Calculated properties

YNb2B6, (10-10) thin film, film thickness ca. 14 Å, Miller–Bravais indices {11-20} in the hexagonal parent, V substitution at the outermost Nb positions; GGA-PBEsol; computed band gap E_g: 0.00 eV
LiScSi2O6 pyroxene (C2/c); MS-PBEl (remark: doubtful: it includes the strain energy of another functional's geometry); enthalpy of formation: -2.91 eV atom⁻¹
BaSc2Te4 (Cmcm), Zr substituting for Sc, 1 in 8; HSE06 hybrid DFT (remark: doubtful: it includes the strain energy of another functional's geometry); substitution energy: 1.39 eV
ordered Mg0.5Hg0.5I, (11-20) thin film, ca. 8 Å thick, in the ordered crystal's own setting, outermost I sites occupied by Br; rMS-RPBEl; electron affinity (EA): 2.68 eV
In2CuAu3Sn3 (P3m1), Mg substituting for In (4-fold site), 1 in 8; r2SCAN meta-GGA; DOS within ~0.4 eV of E_F: 0.336 states/eV per atom
ZrTiPdIn (P4mm); PET-MAD-S 1.6 (machine-learned potential); Voigt–Reuss–Hill shear modulus: 34.11 GPa; VRH Young's modulus: 91.90 GPa; C11: 124.7 GPa; C12: 81.75 GPa; C13: 88.91 GPa; C33: 135.8 GPa
Rh2CoSb (I4/mmm); PBEsol+SOC; total magnetic moment per atom: 0.51 μ_B/atom; vs lab value: saturation moment per atom 0.65 μB (tetragonal D0_22 Heusler, single crystal, 2 K, magnetometry)
YGe2TaO8 (I-4), neutral Ge-site vacancy (site 2 of 2), 24-atom host supercell, chemical potentials taken from the elemental phases; SevenNet-l3i5 (machine-learned potential); formation enthalpy: 10.22 eV
ScVFe4 (F-43m), W substituting for Sc, 1 in 4; PBEsol+DMFT; largest paramagnetic-state d-shell local moment at long times: 1.071 Bohr magnetons; instantaneous d-shell moment (maximum over sites): 2.150 Bohr magnetons
(010) TaNb2Mo3 surface (Amm2), 9.6 Å thin film; HSE06 hybrid DFT; computed band gap E_g: 0.00 eV
CdZn3S2Se2 (P-4m2), N substituting for S, 1 in 8; DFT-LDA (remark: doubtful: it includes the strain energy of another functional's geometry); substitution energy: 2.88 eV
AgBrCl, neutral Ag-site vacancy in a sheet, 36-atom host supercell, chemical potentials taken from the elemental phases; BEEF-vdW (remark: doubtful: it includes the strain energy of another functional's geometry); formation enthalpy: 1.50 eV
(100) ordered In0.8Al0.2As surface (I-4), 9.5 Å thin film; HSE06 hybrid DFT; VBM depth below vacuum: 4.91 eV
PH4Br (P4/nmm), free-standing 2D crystal, 1L; HSE06+D3; lattice parameter along the a axis: 7.002 Å
TaWGe (P31m); HSE06 hybrid DFT; DOS within ~0.4 eV of E_F: 0.284 states/eV per atom
Cd8GaP15 (P1); HSE06 hybrid DFT; computed widest gap in the density of states around E_F: 0.907 eV; computed energy gap between occupied and unoccupied states: 0.907 eV
AlB5N6 (C2), (100) surface, 4.0 Å film; r2SCAN+rVV10; electron affinity (EA): 6.04 eV
Au4SiGeO6 (P1); HSE06 hybrid DFT; optical transition energy (median): 7.414 eV
CaTi2O4-type Fe3O4, As substitutional on O (site 2 of 3), substitution level 1/24; r2SCAN meta-GGA (remark: doubtful: the cells may differ in a second way, such as a distortion that only some of them made, so their differences needn't come from the stated change); DOS within ~0.4 eV of E_F: 0.358 states/eV per atom; spin polarization near E_F: 11.18 %; total magnetic moment per cell: 2.208 Bohr magnetons
SrPt2GaAl (I-4m2), Pd substitutional on Pt, substitution level 1/10; r2SCAN+SOC (remark: doubtful: it includes the strain energy of another functional's geometry); substitution energy: 0.59 eV
HfPtS3Se (Pm), sheet, 1 layer; PET-OMAD-S+D3(BJ) (machine-learned potential); enthalpy of formation: -0.83 eV atom⁻¹
MgCd2Hg4Te7 (P1), In substitutional on Hg (site 2 of 4), substitution level 1/8; HSE06 hybrid DFT (remark: doubtful); substitution energy: 0.36 eV
zinc-blende GaN, Li substitutional on Ga, substitution level 1/16; r2SCAN meta-GGA; lattice parameter along the a axis: 4.504 Å; mean distance between the dopant and its 4 nearest neighbours: 2.061 Å; lattice volume change on a per-atom basis: 0.384 %
ScAgAs2, (101) thin film, around 11 Å in thickness, indices relative to the ordered structure's axes; HISS; computed band gap E_g: 0.00 eV